DFT results

crystal & symmetry & case & theory & result & lab value \\
\hline
monoclinic nickel tungsten oxide (NiWO$_4$) & P2/c & -1.5% biaxial strain in the (001) plane & DFT (r2SCAN) & V/N 10 Å³/atom & unstrained NiWO4 (P2/c): volume 10.65 Å³/atom (diffraction) \\
tetragonal Se4 Sn1 Zr1 & P$\bar{4}$m2 & at 4 GPa & DFT (PBE) & volume strain ε$_V$ -6.178 % & - \\
Ag3Sb & Pmm2 & +2% biaxial strain in the (100) plane, other dimensions held & DFT (r2SCAN) & calculated VBM–CBM gap 0.0 eV & unstrained Ag3Sb (phase not stated): band gap 0 eV (metallic, no gap) \\
hexagonal N2 Nb1 Ta1 & P$\bar{6}$m2 & -1% uniaxial strain along [0001] & PET-OMAD-S (machine-learned potential) & V/N 11 Å³/atom & - \\
Pb2SnNb3O9 & P4/mmm & - & DFT (PBEsol) & electronic DOS in a window of about ±0.4 eV centered on the Fermi energy 0.350 states/eV per atom & - \\
rhombohedral Cd2 Se1 Te1 & R$\bar{3}$m & - & DFT (PBE) & V/N 26 Å³/atom & - \\
hexagonal Mo1 N2 Zr1 & P$\bar{6}$m2 & - & PET-MAD-S 1.6 (machine-learned potential) & V/N 11 Å³/atom & - \\
GaAl4Sb5 & Imm2 & - & DFT-LDA & calculated VBM–CBM gap 1.0 eV & Al0.8Ga0.2Sb (alloy, F-43m): band gap 1.49 eV (300 K, cast ingot, p-type 8.6e17 to 2.8e18 cm-3, optical) \\